Calculated properties

formula	symmetry	case	measured	functional	remark	result
cubic HfTaIr<sub>6</sub>	Fm-3m, cubic	-	-	TM	-	DOS near E<sub>F</sub> (about ±0.4 eV) 0.519 states/eV per atom; excess enthalpy over a mechanical mixture of Pm-3m TaIr<sub>3</sub> and Pm-3m HfIr<sub>3</sub> -12.37 meV/atom
hexagonal V<sub>4</sub>InC<sub>2</sub>As	P-6m2, hexagonal	(11-20) surface, 6.0 Å slab	-	r2SCAN	-	surface energy γ 2.32 J m-2
PdNi2	Immm	-	-	MACE-MPA-0 (machine-learned potential)	-	Voigt–Reuss–Hill shear modulus 72.95 GPa; E<sub>Hill</sub> 193.0 GPa; ν<sub>H</sub> 0.323
cubic InAs	F-43m, cubic	point defect S<sub>As</sub>, sublattice concentration 1/16	-	PET-OMat-S+D3(BJ) (machine-learned potential)	-	substitutional energy -0.72 eV
tetragonal Mo<sub>6</sub>PtNi	P4/mmm, tetragonal	vanadium-on-Mo substitution (next to 8 Mo and 4 Ni), sublattice concentration 1/24	-	r2SCAN+SOC	-	DOS near E<sub>F</sub> (about ±0.4 eV) 0.896 states/eV per atom
monoclinic ZrMoWO<sub>8</sub>	Cm, monoclinic	-	-	HSE06	-	absorption edge at α = 10 μm⁻¹ 4.610 eV; R(589 nm) 12.46 %; n at 589 nm 2.091; extinction coefficient κ (λ = 589 nm) 0.000; n at 193 nm 2.045; extinction coefficient κ (λ = 193 nm) 1.152
orthorhombic BaAg<sub>2</sub>GeS<sub>4</sub>	I222, orthorhombic	(010) surface, 10.3 Å slab	-	rSCAN	-	E<sub>vac</sub> − E<sub>VBM</sub> 5.53 eV
rhombohedral MgBi<sub>2</sub>Te<sub>4</sub>	R-3m, rhombohedral	2D sheet, 1 monolayer	-	GAM	-	directional harmonic mean hole mass ⟨1/m<sub>h</sub>*⟩⁻¹ 0.451 m0
cubic Mg<sub>3</sub>Gd	Fm-3m, cubic	(110) surface, 7.7 Å slab	-	PBEsol+U	not the ground state	magnetic moment 1.97 μB/atom
monoclinic Hg<sub>2</sub>Zn<sub>2</sub>SeTe<sub>3</sub>	Pm, monoclinic	-	-	HSE06	-	computed energy of the lowest unoccupied state relative to the highest occupied state 0.461 eV
monoclinic Hf<sub>2</sub>TiCrC<sub>4</sub>	C2/m, monoclinic	(010) surface, 7.8 Å slab	-	r2SCAN	-	magnetic moment 0.13 μB/atom
tetragonal ScPtCu	I4mm, tetragonal	(100) surface, 8.4 Å slab	-	WC	-	DOS near E<sub>F</sub> (about ±0.2 eV) 0.472 states/eV per atom
orthorhombic Ag<sub>3</sub>BrI<sub>2</sub>	Imm2, orthorhombic	(010) surface, 6.7 Å slab	-	MVS	-	computed lowest direct bandgap 2.872 eV
HfCuSn	P31m	Au substituting for Cu, 1 in 9	-	r2SCAN	-	cell parameter a 6.498 Å; c-axis length 4.578 Å; ⟨d⟩ from the doped site to its 8 NNs 2.800 Å; ΔV<sub>atom</sub>/V<sub>atom</sub> 1.312 %
monoclinic Pt2 Rh1 Sc1	C2/m, monoclinic	-	-	MACE-MPA-0 (machine-learned potential)	-	c<sub>44</sub> 117.0 GPa; ν<sub>H</sub> 0.296; polycrystalline P-wave velocity 4.636 km/s; shear sound speed (polycrystalline) 2.494 km/s; Debye temperature (elastic) 329.6 K
orthorhombic BaUSi<sub>2</sub>O<sub>8</sub>	Cmcm, orthorhombic	neutral point defect H<sub>i</sub>, 24-site supercell, all Δμ = 0 relative to the elemental phases	-	MS1	doubtful: it includes the strain energy of another functional's geometry	ΔE<sub>f</sub> 2.59 eV
orthorhombic Zn<sub>3</sub>In	Cmcm, orthorhombic	(010) surface, 12.6 Å slab	-	HSE12	doubtful: it includes the strain energy of another functional's geometry	surface energy γ 0.40 J m-2
orthorhombic AlGa<sub>4</sub>Sb<sub>3</sub>Se<sub>3</sub>	Pmm2, orthorhombic	-	-	MS0	doubtful: it includes the strain energy of another functional's geometry	formation energy from the elements -0.32 eV/atom
TaVGe	Pnma	-	-	PBEsol	-	bulk modulus 210 GPa
chalcopyrite MgSiP<sub>2</sub>	-	point defect Cl<sub>P</sub>, sublattice concentration 1/32	undoped MgSiP2 (chalcopyrite, I-42d): band gap = 2.03 eV	rev-vdW-DF2	-	computed largest spacing between adjacent energy levels near the Fermi level 0.775 eV; computed energy of the lowest unoccupied state relative to the highest occupied state 0.022 eV
monoclinic InAlPSb	Cc, monoclinic	(010) surface, 4.2 Å slab	-	PBEsol+D3(BJ)	-	computed electronic band gap 1.73 eV
tetragonal BaRh<sub>4</sub>Sn<sub>6</sub>	I-42m, tetragonal	(001) surface, 4.8 Å slab	-	HSE12s	-	DOS near E<sub>F</sub> (about ±0.2 eV) 0.474 states/eV per atom
trigonal CsHgTlCl<sub>6</sub>	P312, trigonal	(11-20) surface, 3.4 Å slab	-	rev-vdW-DF2	-	computed electronic band gap 2.95 eV
rhombohedral SrCaNiZn	R3m, rhombohedral	(11-20) surface, 4.2 Å slab	-	r2SCAN	-	surface energy γ 0.66 J m-2
Zn3S2Se	Cmc21	-	-	HSE06	-	computed electronic band gap 2.85 eV
AuSnBi	P3m1	-	-	PET-OMat-S (machine-learned potential)	-	bulk modulus 42 GPa
monoclinic In<sub>6</sub>TeS<sub>2</sub>Se<sub>3</sub>	Cm, monoclinic	neutral point defect Te<sub>S</sub> (site 2 of 2), 36-site supercell, all Δμ = 0 relative to the elemental phases	-	r2SCAN+D4+SOC	doubtful: it includes the strain energy of another functional's geometry	ΔE<sub>f</sub> 0.75 eV
orthorhombic MnAl<sub>6</sub>	-	-	a = 7.552, b = 6.498, c = 8.87 Å (on the paper's own axes), density = 3.307 g/cm³ (X-ray)	r2SCAN	-	cell parameter a 7.464 Å; length of lattice vector b 6.390 Å; c-axis length 8.751 Å; ρ 3.450 g/cm³; average nearest-neighbor distance 2.479 Å; average nearest-neighbor distance around Al (CN = 11) 2.758 Å
Cd4HgS4Se	Imm2	-	-	PBEsol	-	shear sound speed (polycrystalline) 1.729 km/s; Debye temperature (elastic) 197.2 K
tetragonal PtCu	I4<sub>1</sub>/amd, tetragonal	(001) surface, 3.8 Å slab	-	MEAM (force field)	-	surface energy γ 1.99 J m-2
TaNb7	I4/mmm	(100) surface, 4.6 Å film	-	r2SCAN	doubtful	DOS near E<sub>F</sub> (about ±0.2 eV) 1.290 states/eV per atom
monoclinic In<sub>4</sub>HgTe<sub>3</sub>	P2/c, monoclinic	(110) surface, 11.1 Å slab	-	PBEsol	-	electron work function 4.45 eV